Simulation summary

With optB88-vdW, we obtain for fergusonite lanthanum niobate (-2% biaxial strain in the (010) plane) a calculated band gap of 3.74 eV. When LaNbO4 (C2/c) is measured, the optical gap is 4.35 eV (from a fit that allows for excitons, at an unstated temperature, by diffuse reflectance, on a powder).